Simulation summary

Calculations on infinite-layer CaCuO₂ with MACE-MPA-0 (machine-learned potential) yield a cell volume per atom of 12.1 Å3/atom. With GGA-PBEsol, we obtain for monoclinic ordered PbS₀.₅Se₀.₅ (space group P2/m) ((010) plane strained biaxially by +2%) a cell volume per atom of 27.7 Å3/atom. Calculations on tetragonal BaFe₂HfO₆ (space group P4/mmm) with GGA-PBEsol yield a cell volume per atom of 10.5 Å3/atom. Calculations on Mg2GeSiO6 (space group R3) (-2% biaxial strain in the (0001) plane) with GGA-PBEsol yield a cell volume per atom of 9.0 Å3/atom. Calculations on perovskite BaZrS₃ ((010) plane strained biaxially by -4.5%) with GGA-PBE yield a cell volume per atom of 24.1 Å3/atom. With GGA-PBE, we obtain for Sc3In2N5 (space group R-3m) a cell volume per atom of 12.1 Å3/atom. Calculations on rhombohedral PdNi (space group R3̄m) with SevenNet-l3i5 (machine-learned potential) yield a cell volume per atom of 13.4 Å3/atom. With r²SCAN, we obtain for L12 Pt₃In (space group Pm3̄m) a cell volume per atom of 16.2 Å3/atom. In experiments on it, the volume is 15.86 Å³/atom (diffraction). Calculations on orthorhombic PbZrO₃ (space group Cmcm) with PET-OMat-S+D3(BJ) (machine-learned potential) yield a cell volume per atom of 14.2 Å3/atom. Measurements on PbZrO3 (Pbam) find a volume of 14.27 Å³/atom (100 K, diffraction). Calculations on cubic TiTaRu₂ (space group Fm3̄m) (at 6 GPa) with r²SCAN yield a cell volume per atom of 14.8 Å3/atom. Calculations on Os (space group P63/mmc) (+2.25% biaxial strain in the (0001) plane) with r²SCAN yield a cell volume per atom of 14.5 Å3/atom. Experimentally, unstrained Os (P63/mmc) has a volume of 13.99 Å³/atom (diffraction). Calculations on tetragonal ordered Si₀.₅Ge₀.₅ (space group I4̄m2) with GFN1-xTB (tight binding) yield a cell volume per atom of 17.9 Å3/atom. With vdW-DF-C09, we obtain for monoclinic AuAg₇InBi (space group Pm) a cell volume per atom of 19.3 Å3/atom. With Tersoff (force field), we obtain for orthorhombic Si₇C (space group Amm2) ((001) plane strained biaxially by -2.4%) a cell volume per atom of 16.5 Å3/atom. With optB88-vdW, we obtain for trigonal TiSSe (space group P3m1) a cell volume per atom of 21.0 Å3/atom. With r2SCAN+D3(BJ), we obtain for monoclinic NaHZr₂O₅ (space group Cm) a cell volume per atom of 12.7 Å3/atom. With PET-MAD-S 1.6 (machine-learned potential), we obtain for monoclinic Ag₅Ti₂F₁₃ (space group C2/m) ((001) plane strained biaxially by +0.5%) a cell volume per atom of 13.5 Å3/atom. Calculations on monoclinic ordered Ga₀.₈Al₀.₂As (space group Cm) (under uniaxial strain of -1% in the [010] direction) with PET-MAD-S 1.6+D3(BJ) (machine-learned potential) yield a cell volume per atom of 22.4 Å3/atom. Calculations on trigonal GaAl₂Sb₃ (space group P3m1) with GGA-PBEsol yield a cell volume per atom of 29.0 Å3/atom. With GGA-PBEsol, we obtain for BiPS4 (space group I-4) a cell volume per atom of 23.1 Å3/atom. Experimentally, BiPS4 (Ibca) has a volume of 24.13 Å³/atom (diffraction). With GGA-PBEsol, we obtain for orthorhombic Pd₂Au (space group Cmcm) (at 2 GPa) a cell volume per atom of 15.2 Å3/atom. Calculations on MoZrN2 (space group P-6m2) with GGA-PBE yield a cell volume per atom of 11.0 Å3/atom. With GGA-PBE, we obtain for beta-Si3N4 (space group P63/m) (started as P63) a cell volume per atom of 10.6 Å3/atom. Measurements on it find a volume of 10.39 Å³/atom (150 K, diffraction). Calculations on hexagonal NbCrN₂ (space group P6̄m2) with MACE-MPA-0 (machine-learned potential) yield a cell volume per atom of 9.8 Å3/atom. Calculations on GeBiSbTe4 (space group R3m) with LDA yield a cell volume per atom of 30.4 Å3/atom. With rev-vdW-DF2, we obtain for CdSnZnO3 (space group P4mm) a cell volume per atom of 15.6 Å3/atom. With GGA-PBEsol, we obtain for trigonal GaAlAsSb (space group P3m1) (at 4 GPa) a cell volume per atom of 24.3 Å3/atom. With GGA-PBEsol, we obtain for tetragonal RuCoSi₂ (space group P4/mmm) ((001) plane strained biaxially by -1.5%) a cell volume per atom of 11.2 Å3/atom. With rigid-ion Morse (force field), we obtain for tetragonal BaCaTi₂O₆ (space group P4mm) (remark: doubtful) a cell volume per atom of 12.1 Å3/atom. Calculations on NaCrSe2 (space group R-3m) (-0.75% uniaxial strain along [1-100]) with MACE-MPA-0 (machine-learned potential) yield a cell volume per atom of 21.2 Å3/atom. In the lab, unstrained NaCrSe2 (R-3m) shows a volume of 20.50 Å³/atom (300 K, diffraction). Calculations on trigonal GeSi₃C₃Sn (space group P3m1) (under uniaxial strain of -0.8% in the [112̄0] direction) with GGA-PBE yield a cell volume per atom of 14.2 Å3/atom. With CHGNet 0.3.0 (machine-learned potential), we obtain for hexagonal PbTe (space group P6₃/mmc) a cell volume per atom of 35.6 Å3/atom. When PbTe (Fm-3m) is measured, the volume is 29.18 Å³/atom (diffraction).